When BiS2 (space group C2/m) is calculated with PBE+D3, the calculated bandgap energy is 1.05 eV. Measurements on BiS2 (C2/m) find a band gap of 1.1 eV (monoclinic high-pressure phase, powder, UV-Vis-NIR spectroscopy). We ran SCAN on Hf2Zr2Si3Ge (space group Pm) and found that its calculated bandgap energy is 0.00 eV. When rutile tungsten dioxide (space group P42/mnm) is calculated with HSE, the calculated bandgap energy is 0.00 eV. When CoNi3Si8 (space group Cmmm) ([010] axis strained uniaxially by +1.5%) is calculated with LDA, the calculated bandgap energy is 0.00 eV. When a two-dimensional crystal of zinc oxide is calculated with GGA-PBEsol, the calculated bandgap energy is 0.76 eV. We ran GW (G0W0@PBE) on wurtzite boron phosphide (space group P63mc) and found that its calculated bandgap energy is 1.65 eV. Measurements on BP (F-43m) find a band gap of 2.0 eV (298 K). When TiSnS4 (space group P3m1) (at 1.5 GPa) is calculated with r²SCAN, the calculated bandgap energy is 0.42 eV. When NbCo2Pt (space group P4/mmm) is calculated with r²SCAN, the calculated bandgap energy is 0.00 eV.